We ran HSE on CaReN3 [C2/c] and found that its calculated band gap is 2.84 eV.
We ran B3LYP on Mg$_{31}$NaGe$_{16}$ [No. 217] and found that its calculated band gap is 0.00 eV.
When Li3VO4 (Pmn21) is measured, the optical gap is 3.87 eV (single crystal, UV-visible transmission edge). When lithium orthovanadate [No. 31] is calculated with HSE, the calculated band gap is 5.74 eV.
When Cs2AgVS4 [Fddd] is calculated with DD-r2SCANH with spin-orbit coupling, the calculated band gap is 3.33 eV.
When Hf$_{2}$MnMgO$_{6}$ [No. 146] is calculated with r2SCAN+U, the calculated band gap is 4.14 eV.
We ran GW (G0W0 from r2SCAN) on NaB$_{3}$ [No. 127] (start: r²SCAN) and found that its calculated band gap is 2.06 eV.
When In$_{2}$CdGeP$_{4}$ [No. 121] is calculated with HSE06+D3, the calculated band gap is 1.77 eV.
When NiZn$_{3}$Hg$_{8}$Se$_{12}$ [No. 1] is calculated with HSE, the calculated band gap is 0.62 eV.
Experiment gives In2O3 (Ia-3) a band gap of 2.8 eV (cubic). We ran evGW0 on c-indium oxide and found that its calculated band gap is 3.00 eV.
When In$_{2}$Se$_{2}$S [No. 109] is calculated with G0W0 with spin-orbit coupling, the calculated band gap is 2.81 eV.
When KGe$_{2}$N$_{3}$ [No. 36] is calculated with HSE, the calculated band gap is 3.25 eV.
When CaB4O7 [Pmn21] is calculated with HSE, the calculated band gap is 8.54 eV.
When NaLiTe [Pnma] is calculated with HSE06+D3, the calculated band gap is 3.46 eV.
Experimentally, GaN (P63mc) has a band gap of 3.39 eV (wurtzite, 298 K). When wurtzite GaN [P63mc] is calculated with evGW0, the calculated band gap is 3.69 eV.
We ran r²SCAN on Al$_{2}$GeTe [No. 115] and found that its calculated band gap is 0.75 eV.
When CdNdCsTe$_{3}$ [No. 63] is calculated with HSE06+D3 (remark: 4f levels left out), the calculated band gap is 1.98 eV.